Calculated properties

According to LDA, PbBi₂TiO₆ [R32] (at 6 GPa) has an electron effective mass of 3.01 m0.

At the r²SCAN level, Ta₂Se₅ [Cmmm] shows an E_f of -0.48 eV atom⁻¹.

According to PET-OMat-S (machine-learned potential), ErYHgCd [F-43m] has a longitudinal acoustic velocity (polycrystalline average) of 3.183 km s⁻¹, a S-wave velocity of the polycrystalline material of 1.657 km s⁻¹ and a Debye temperature from elastic wave velocities of 187.0 K.

At the r²SCAN level, an ultrathin sheet of SnBiSbTe₄ (remark: doubtful) shows an ionization energy of 5.17 eV.

At the PBE level, an ultrathin sheet of SnLaSbTe₄ (remark: doubtful) shows an ionization energy of 6.06 eV.

According to PBE, fluorite-type NiSi₂ has a C44 of 66.03 GPa, a Poisson's ratio (Hill) of 0.347, a longitudinal acoustic velocity (polycrystalline average) of 6.568 km s⁻¹, a S-wave velocity of the polycrystalline material of 3.178 km s⁻¹ and a Debye temperature from elastic wave velocities of 445.4 K.

At the PBEsol+D3(BJ) level, an ultrathin sheet of ordered InTe₀.₅Se₀.₅ (remark: doubtful: it includes the strain energy of another functional's geometry) shows an E_f of -0.20 eV atom⁻¹.

At the revPBE level, ZrN [P63/mmc] (started as NiAs type) shows a volume of 12.8 A^3/atom. In the lab, ZrN (Fm-3m) shows a volume of 11.99 Å³/atom (diffraction).

According to PBE+D3(BJ), InBPSb [R3m] (at 6 GPa) has a volume of 20.4 A^3/atom.

According to PBEsol, YPb3 [Pm-3m] (at 10 GPa) has an electronic DOS in a window of about ±0.2 eV centered on the Fermi energy of 0.523 states/eV per atom and a mean Fermi velocity ⟨vF⟩ of 7.689 10⁵ m/s.

At the PET-MAD-S 1.6 (machine-learned potential) level, ordered TiSi₀.₇₅Ge₀.₂₅ [P2/m] (+1.5% uniaxial strain along [100]) shows a volume of 14.9 A^3/atom.

According to rev-vdW-DF2, InBNAs [P3m1] has a volume of 14.9 A^3/atom.

According to PBE, Re₂NiSn [Ama2] has a ρ of 14.80 g/cm³, a mean nearest-neighbor separation of 2.592 angstrom, a cell length a of 4.412 angstrom, a unit-cell parameter b of 9.746 angstrom, a cell parameter along the c axis of 5.739 angstrom and an average nearest-neighbor distance at the 12-coordinate Re site of 2.812 angstrom.

According to PBE, alpha-MnSO₄ (-0.75% biaxial strain in the (100) plane) has a hole eff. mass (directional harmonic avg.) of 1.263 m0, a maximum local spin moment of 4.542 μB, a strain-induced change in total energy of 0.633 meV/atom and an average of the two in-plane principal stresses (tension taken as positive) of -0.675 GPa. Experimentally, unstrained MnSO4 (orthorhombic, Cmcm) has an ordered moment of 4.8 μB (for Mn, 4.2 K).

According to LAK, CoNiAl [F-43m] (remark: doubtful: it includes the strain energy of another functional's geometry) has an E_f of 0.14 eV atom⁻¹.

According to PBEsol, ZrAl [P4/mmm] has an electronic DOS in a window of about ±0.2 eV centered on the Fermi energy of 0.747 states/eV per atom and a mean Fermi velocity ⟨vF⟩ of 4.909 10⁵ m/s.